First-principles data

Task: estimate the PBEsol result for Sr2PbTiO6 [P4mm] (+0.5% uniaxial strain along [100]).
Answer: unit-cell parameter c 9.019 angstrom, crystallographic density Dx 6.236 g/cm^3, mean nearest-neighbour distance 2.096 angstrom, smallest first-neighbour distance of oxygen 1.748 angstrom and first-shell O bond distance (max.) 2.104 angstrom

Q: What does PBE give for Rb₂NiF₆ [Fm-3m]?
A: The volume per atom is 17.8 Å³ per atom.
Measurements on it find a volume of 16.83 Å³/atom (diffraction).

Q: What does LDA give for PbZn₃S₄ [P3m1]?
A: The theoretical Eg^dir is 1.095 eV.

Q: What does PBEsol give for TaVMoO₈ [Cm] (+1% uniaxial strain along [001])?
A: The average electron effective mass is 1.14 m0.

Task: estimate the r2SCANh result for Ta3VO10 [Pm].
Answer: theoretical Eg^dir 2.781 eV

Q: What does PBE give for HfO₂ [P4₂/nmc]?
A: The lowest zone-center optical phonon frequency (negative if imaginary) is 16.40 cm⁻¹.

Task: estimate the MACE-MPA-0 (machine-learned potential) result for Ca6AuSiN2 [Fm-3m].
Answer: ΔEf -0.75 eV per atom

Task: estimate the MACE-MPA-0 (machine-learned potential) result for MnTiO3 [R3c] (+1.5% biaxial strain in the (0001) plane).
Answer: energy relative to the unstrained structure 5.285 meV/atom and mean in-plane stress σ∥ (positive = tensile) 4.860 GPa

Q: What does r²SCAN give for Si₃C₂Ge [Imm2] (-3% biaxial strain in the (001) plane)?
A: The density of states within about 0.2 eV of the Fermi energy is 0.114 states/eV per atom and the mean in-plane stress σ∥ (positive = tensile) is -9.020 GPa.

Task: estimate the PBEsol result for Hf₃Ir [P6₃/mmc] (at 5 GPa).
Answer: density of states within about 0.2 eV of the Fermi energy 1.096 states/eV per atom

Task: estimate the r²SCAN result for SnSi₄C₅ [P3m1].
Answer: average electron effective mass 0.36 m0

Task: estimate the r²SCAN result for CoNiPI [P3m1] (remark: doubtful).
Answer: density of states within about 0.2 eV of the Fermi energy 0.565 states/eV per atom